Calculated properties

DD-RSH-CAM gives ordered MgGa0.5Al1.5O4 [R3m, No. 160] a calculated E_g of 7.50 eV.

DFT (r2SCAN) predicts that ordered In0.3Ga0.1Al0.6As0.6Sb0.4 [C2, No. 5] (+1% uniaxial strain parallel to [100]) has a directionally averaged hole effective mass (harmonic mean) of 0.177 mₑ, an E_strain of 0.543 meV/atom and a uniaxial stress σ (positive in tension) of 0.649 GPa.

optB88-vdW gives Mn5Ni [Amm2, No. 38] (uniaxially strained by +3% along [010], zero transverse strain) a calculated E_g of 0.00 eV.

PBE0 predicts that AgAlGeS4 [C2, No. 5] (remark: doubtful: it includes the strain energy of another functional's geometry) has an energy relative to the I-4 ordering of 54.13 meV/atom.

DFT (PBEsol) gives Hf2Zr4CoSn2 [Amm2] a Θ_D (elastic) of 303.1 K.

DFT (r2SCAN) predicts that Sr3Nb2O8 [R-3m, No. 166] has an electron band mass of 0.45 mₑ.

DFT (PBEsol) gives Ru3Pt2Ag [Cm] an E_form of 0.17 eV atom⁻¹.

MS2 gives SnGeTe3 [P-31m, No. 162] a calculated E_g of 0.00 eV.

DFT (r2SCAN) gives Sc5PTe4 [Immm, No. 71] a density of states within about 0.2 eV of the Fermi energy of 0.715 states/eV per atom.

DFT (PBEsol) gives Ru3Co3Ni [I4mm] (-4.5% biaxial strain in the (001) plane) (remark: doubtful) a net magnetization of 0.47 Bohr magnetons per atom.

r2SCAN+D3(BJ) gives C18H4Cl4As4S4 [P-1] a V/N of 15.9 Å^3/atom.

PET-OMat-S (machine-learned potential) gives LuVNO [P4/mmm] (+3% biaxial strain in the (001) plane) a V/N of 12.8 Å^3/atom.

mBEEF predicts that Sc4CGa2 [I4/mmm, No. 139] has a V/N of 19.5 Å^3/atom.

EAM (force field) gives Ta2MoPd9 [P4/mmm] (+3.6% biaxial strain in the (001) plane, other dimensions held) an E_strain of 33.91 meV/atom and a mean in-plane stress (negative in compression) of 8.476 GPa.

hybrid DFT (HSE06) gives H4MnAs3NS6 [R3] (+2.25% biaxial strain in the (0001) plane) a largest on-site spin moment of 4.569 Bohr magnetons, an E_strain of 3.346 meV/atom and a mean in-plane stress (negative in compression) of 1.193 GPa.

When SnSe2 (P-3m1) is measured, the formation enthalpy is -121.34 kJ/mol. r2SCAN+rVV10 predicts that 1T-SnSe2 (remark: doubtful: it includes the strain energy of another functional's geometry) has an E_form of -0.46 eV atom⁻¹.

DFT (r2SCAN) gives NiAg2CuIn2 [P3m1, No. 156] an E_form of 0.03 eV atom⁻¹.

r2SCAN+D4 predicts that Al2CsAgO4 [P-6m2] (remark: doubtful: so small a gap may close between the k-points) has a calculated E_g of 0.03 eV.

r2SCAN+rVV10 gives ordered Fe3Al0.5Ga0.5Si2 [P6/mmm, No. 191] a V/N of 13.3 Å^3/atom.

DFT (r2SCAN) predicts that MoPd3 [R-3m, No. 166] has a Θ_D (elastic) of 299.9 K.

SOGGA11 gives In2Se [Pn-3m, No. 224] a calculated E_g of 0.80 eV.

BLYP predicts that La2Ni3ZnSb4 [P-4m2] (+1% uniaxial strain along [110], other dimensions held) has a calculated E_g of 0.00 eV.

r2SCAN+rVV10 predicts that NCl [F-43m, No. 216] has a density of states within about 0.2 eV of the Fermi energy of 0.963 states/eV per atom, an avg. Fermi velocity v_F of 3.705 10⁵ m/s and a total-energy difference E − E_P-1 of 2842 meV/atom.

hybrid DFT (HSE06) gives Mg2LaSmCu4 [P-6m2, No. 187] a density of states within about 0.2 eV of the Fermi energy of 0.523 states/eV per atom, a spin polarization near E_F of 18.57 % and a largest on-site spin moment of 5.708 Bohr magnetons.

Experimentally, InSe (P63/mmc) has a band gap of 1.34 eV (as the energy of the lowest free exciton, at 17 K, by optical absorption, on a single crystal). rev-vdW-DF2 gives β-InSe (biaxially strained by -2% in the (0001) plane) a calculated E_g of 0.57 eV.

As measured, unstrained AuCu3 (Pm-3m) has a band gap of 0 eV (a metal, no gap). MS2 gives L12 AuCu3 [Pm-3m] (+3.6% shear strain between [001] and [110]) a calculated E_g of 0.00 eV.

DFT (PBEsol) predicts that CsInBiH [P3m1, No. 156] (biaxially strained by -2% in the (0001) plane) has an absorption edge at α = 10 μm⁻¹ of 1.647 eV, a reflectance at 589 nm of 36.99 %, an optical constant n at 589 nm of 3.855, an absorption index k at 589 nm of 0.949, an optical constant n at 193 nm of 0.603 and an absorption index k at 193 nm of 1.441.

rVV10 gives TiWAl10 [P312] (+1.5% biaxial strain in the (0001) plane, other dimensions held) (remark: doubtful) a net magnetization of 0.01 Bohr magnetons per atom.

GAM gives HfWO5 [Cm, No. 8] (same cell size and shape as TiWO5) a calculated E_g of 0.71 eV.

DFT (PBEsol) predicts that ordered BaZr0.75Ti0.25O3 [P4/mmm, No. 123] (under 8 GPa) (remark: doubtful) has a directionally averaged hole effective mass (harmonic mean) of 1.334 mₑ.

DFT (PBEsol) predicts that Zr2Al2C3 [C2/m, No. 12] has a V/N of 12.8 Å^3/atom.

DFT (r2SCAN) predicts that infinite-layer nickelate GdNiO2 (under 8 GPa) has a V/N of 11.4 Å^3/atom.